SiAs3(0001) surface (No. 166); DFT (r2SCAN); surface energy per unit area: 0.03 J m-2
Lu5CN4 (P4/nmm); DFT (r2SCAN); ΔEf: -1.69 eV/atom
Ba2Be2TiO6 (No. 166); DFT (r2SCAN); net magnetic moment μ: 0.00 Bohr magnetons per atom
LiZnTiVN4 (No. 7); Meep, on r2SCAN with the gap of HSE06; wire-grid extinction ratio (ER) at λ = 248 nm: 64.3 dB; transmission of the wire grid at 248 nm: 41 %
ScTi2B4C (No. 166); DFT (r2SCAN); Drude plasma frequency calculated with r2SCAN: 3.85 eV; 300 K resistivity of 8-nm-wide square nanowires calculated with the r²SCAN functional: 27.1 μΩ-cm; phonon contribution to the resistivity at 77 K (Ziman formula, r2SCAN meta-GGA): 0.30 μΩ-cm; Drude transport lifetime τtr at T = 300 K: 25.9 fs; r2SCAN phonon-limited TCR at 300 K: 0.563 % per K; ρ_max/ρ_min over crystal directions in r2SCAN: 1.70
Sr12Nd4O15 (No. 229); DFT (r2SCAN); lowest principal plasma energy: 3.62 eV; ratio of the second-largest to the largest principal plasma energy: 1; solar absorptance of a flat surface: 60 %; visible light transmission (VLT) at 200 nm film thickness: 1 %; plasmonic figure of merit −ε′/ε″ at 555 nm: 0.19; reflectance (555 nm): 28 %
MoSb2O6 (Aea2), no spin; DFT (r2SCAN); ρ: 5.59 g/cm3; cohesive energy Ec: 4.79 eV/atom
AgAuInSb (No. 156); DFT (r2SCAN); incompressibility: 74 GPa
ScRh3O6 (No. 146); DFT (r2SCAN); net magnetic moment μ: 0.00 Bohr magnetons per atom
Zn2AuInTe4(1 0 2) surface (No. 121); DFT (r2SCAN); ionization potential (IP): 5.24 eV
Be3SiO5 (No. 2); DFT (r2SCAN); volume: 9.2 Å3/atom
Li5Zn2Ni3In5O15 (No. 44); DFT (r2SCAN); net magnetic moment μ: 0.00 Bohr magnetons per atom
rhodium vanadate (RhVO4) (No. 12); r2SCAN+U; computed Kane energy at the minimum direct band gap: 0.00 eV; computed absorption onset relative to the band gap: 0.14 eV; optical anisotropy Δn (589 nm): 0.375; optical constant n at 589 nm: 3.49
Be2TeO5 (C2/c); DFT (r2SCAN); ΔEf: -1.86 eV/atom
ZrNbB2S (No. 156); DFT (r2SCAN); shear modulus G: 142 GPa; Young's modulus: 345 GPa
chromium vanadate-III; DFT (r2SCAN); incompressibility: 109 GPa [experiment: bulk modulus 63 GPa (orthorhombic CrVO4-type (phase III), 300 K, high-pressure powder XRD)]